DFT results

We ran GGA-PBEsol on trigonal PbBi2O6 (P-31m) (external pressure of 7.5 GPa) and found that its mean atomic volume is 14.6 Å³ per atom.
When tetragonal ordered AlP0.2Sb0.8 (I-4) (external pressure of 3 GPa) is calculated with mBEEF, the mean atomic volume is 26.1 Å³ per atom.
We ran GGA-PBEsol on tetragonal zircon BiVO4 (I41/amd) (-2.4% biaxial strain in the (001) plane) and found that its mean atomic volume is 13.8 Å³ per atom. When unstrained BiVO4 (I41/amd) is measured, the volume is 14.63 Å³/atom (diffraction).
When trigonal Hf4SnSe6Te4 (P3m1) is calculated with r2SCAN+rVV10, the mean atomic volume is 27.8 Å³ per atom.
We ran r²SCAN on orthorhombic Cr2TaMoC4 (Pmm2) (uniaxially strained by -1.5% along [010]) and found that its mean atomic volume is 9.6 Å³ per atom.
We ran GGA-PBEsol on VCo3 (Pm-3m) (+2.4% biaxial strain in the (001) plane) and found that its mean atomic volume is 10.7 Å³ per atom. As measured, unstrained VCo3 (P6/mmm) has a volume of 11.21 Å³/atom (diffraction).
When hexagonal Pd2B (P6_3/mmc) is calculated with HSE, the mean atomic volume is 12.4 Å³ per atom. Experimentally, Pd2B (Pnnm) has a volume of 12.47 Å³/atom (diffraction).
We ran rVV10 on C8H7BrO2Ru (P-1) (at 4 GPa) and found that its mean atomic volume is 9.9 Å³ per atom. Experimentally, C8H7BrO2Ru (P-1) at ambient pressure has a volume of 12.71 Å³/atom (298 K, diffraction).
We ran HSE on orthorhombic CaLaAlSn (Amm2) and found that its mean atomic volume is 30.2 Å³ per atom.
When orthorhombic In3BP3As (Amm2) is calculated with GGA-PBEsol, the mean atomic volume is 22.1 Å³ per atom.
We ran HSE on hexagonal BaRu3Ni2 (P6/mmm) and found that its mean atomic volume is 16.4 Å³ per atom.
When cubic SbBi3 (Im-3m) is calculated with r²SCAN, the mean atomic volume is 33.2 Å³ per atom.